DFT results

tetragonal Hf<sub>5</sub>Ag [P4/mmm]
functional: MACE-MPA-0 (machine-learned potential)
atomic volume: 21.4 Å³/atom

anatase HfO<sub>2</sub>, uniaxially strained by +1% along [001]
functional: PET-OMAD-S+D3(BJ) (machine-learned potential)
atomic volume: 13.7 Å³/atom
experiment: unstrained HfO2 (P21/c): volume 11.53 Å³/atom (diffraction)

monoclinic Pb<sub>5</sub>Se<sub>4</sub>Te [C2/m], uniaxially strained by -0.75% along [001]
functional: HISS
atomic volume: 30.0 Å³/atom

tetragonal PtZn<sub>3</sub> [P4/mmm]
functional: DFT (r2SCAN)
atomic volume: 14.4 Å³/atom

tetragonal Ag<sub>2</sub>MgZnAs<sub>2</sub> [P-4m2]
functional: hybrid DFT (HSE06)
atomic volume: 20.3 Å³/atom

orthorhombic NbZr<sub>3</sub>CN<sub>3</sub> [Pmm2]
functional: DFT (r2SCAN)
atomic volume: 11.9 Å³/atom

orthorhombic HgSe [Pmmn]
functional: N12
atomic volume: 32.5 Å³/atom
experiment: HgSe (F-43m): volume 28.15 Å³/atom (diffraction)

rhombohedral SrLi<sub>4</sub>P<sub>2</sub> [R-3m]
functional: PET-MAD-S 1.6 (machine-learned potential)
atomic volume: 17.9 Å³/atom

hexagonal TiPtAl [P6<sub>3</sub>/mmc]
functional: EAM (force field)
atomic volume: 16.5 Å³/atom

tetragonal BaZrN<sub>2</sub> [P4/nmm]
functional: optB88-vdW
atomic volume: 18.3 Å³/atom

monoclinic GaAl<sub>3</sub>P<sub>3</sub>Sb [Cm], uniaxially strained by -2% along [010]
functional: PET-OMat-S (machine-learned potential)
atomic volume: 22.8 Å³/atom

hexagonal LaLuNi<sub>6</sub>Cu<sub>4</sub> [P6/mmm]
functional: DFT (PBEsol)
atomic volume: 13.7 Å³/atom